1. LuSc$_{3}$N$_{4}$ (lutetium scandium nitride) (P$\bar{4}$3m, #215): r2SCAN-L calculated band-gap energy 2.43 eV
2. Ag$_{2}$AuTlTiSe$_{4}$ (P$\bar{4}$2m, #111): PBEsol+DMFT calculated band-gap energy 1.11 eV
3. CsRbPbZn2S4 (Cm): HSE06 calculated band-gap energy 2.34 eV
4. InAl2N3 (I-4m2), +1% biaxial strain in the (001) plane, other dimensions held: HSE06 calculated band-gap energy 2.84 eV
5. Sr$_{2}$In$_{2}$O$_{5}$ (strontium indium oxide) (I$\bar{4}$2m, #121): PBEsol calculated band-gap energy 1.55 eV
6. CdBe$_{3}$Te$_{4}$ (cadmium beryllium telluride) (Pmm2, #25): v2-sregTM calculated band-gap energy 1.90 eV
7. intermetallic Ti$_{3}$Nb$_{3}$Ir$_{2}$ (R32, #155): HSEsol+SOC calculated band-gap energy 0.00 eV
8. AlRhF$_{6}$ (aluminum rhodium fluoride) (R$\bar{3}$, #148): MGGAC calculated band-gap energy 3.14 eV
9. PbBi$_{2}$S$_{4}$ (lead bismuth sulfide) (R$\bar{3}$m, #166): mBEEF calculated band-gap energy 1.20 eV
10. In$_{3}$Sn$_{2}$GeSb$_{3}$ (R3, #146): HSE06 calculated band-gap energy 0.00 eV
11. intermetallic ZrPd$_{2}$Au (I4/mmm, #139), pressure: 5 GPa: HISS+SOC calculated band-gap energy 0.00 eV
12. cubic SrCl$_{2}$: DSH calculated band-gap energy 8.32 eV; vs experiment: band gap = 7.5 eV
13. Lu$_{2}$C$_{3}$N$_{6}$ (C2/m, #12), at the lattice parameters of Y$_{2}$C$_{3}$N$_{6}$: MS1 calculated band-gap energy 2.91 eV
14. Ga$_{4}$Al$_{2}$P$_{3}$As$_{3}$ (P$\bar{4}$m2, #115), +4.5% strain along the [100] axis, no transverse cell relaxation: DD-RSH-CAM calculated band-gap energy 1.73 eV
15. La$_{2}$H$_{2}$ClI$_{3}$ (P3m1, #156), at the lattice parameters of Y$_{2}$H$_{2}$ClI$_{3}$: HSE06+D3 calculated band-gap energy 3.65 eV
16. Ti$_{3}$S$_{2}$Se$_{2}$Te$_{2}$ (P3m1, #156): HISS calculated band-gap energy 0.00 eV
17. intermetallic CrFeCoPb (F$\bar{4}$3m, #216), at the lattice parameters of CrFeCoGe: MGGAC calculated band-gap energy 0.00 eV
18. Rb$_{4}$Li$_{2}$BiSb (rubidium lithium bismuth antimonide) (Amm2, #38): GW (G0W0 from r2SCAN) calculated band-gap energy 1.36 eV
19. NaLiCl$_{2}$ (sodium lithium chloride) (Amm2, #38): HSE06 calculated band-gap energy 6.40 eV
20. NaAlSbH (P6$_{3}$mc, #186): r2SCAN calculated band-gap energy 1.98 eV
21. reidite (ZrSiO$_{4}$) (I4$_{1}$/a, #88): HSE06 calculated band-gap energy 6.04 eV; vs experiment: ZrSiO4 (I41/amd): band gap = 7.1 eV (estimate from synchrotron-excited luminescence spectra)
22. Sb$_{2}$S$_{3}$ (P2$_{1}$/m, #11): r2SCAN calculated band-gap energy 1.04 eV; vs experiment: Sb2S3 (orthorhombic): band gap = 1.7 eV (0 K, approximate)
23. BaSeBr (Immm, #71), at the lattice parameters of BaSBr: HSE03 calculated band-gap energy 2.38 eV
24. Li$_{2}$Ba$_{2}$PAs (P$\bar{6}$m2, #187): PBEsol calculated band-gap energy 0.84 eV
25. intermetallic IrCoAl$_{2}$ (Fm$\bar{3}$m, #225), at the lattice parameters of IrRhAl$_{2}$: HSE06 calculated band-gap energy 0.00 eV
26. Li5Ni (P-62m): HSE06 calculated band-gap energy 0.00 eV
27. Cd$_{2}$PbS$_{2}$Te (I$\bar{4}$m2, #119): r2SCAN calculated band-gap energy 1.35 eV
28. intermetallic MnTiNbAu (P4mm, #99): HSE06 calculated band-gap energy 0.00 eV
29. intermetallic Sc$_{2}$PdPtZn (Cm, #8): rev-vdW-DF2 calculated band-gap energy 0.00 eV
30. OII-HfO$_{2}$, (001) in-plane biaxial strain of +1.2%: GW (G0W0 from r2SCAN) calculated band-gap energy 4.92 eV; vs experiment: unstrained HfO2 (phase not stated): band gap = 5.8 eV
31. MgAgCl$_{3}$ (magnesium silver chloride) (P$\bar{3}$1m, #162), (11$\bar{2}$0) in-plane biaxial strain of +1.2%: r2SCAN calculated band-gap energy 3.65 eV
32. AsP$_{5}$ (Cm, #8): r2SCAN+D3(BJ)-ATM calculated band-gap energy 0.40 eV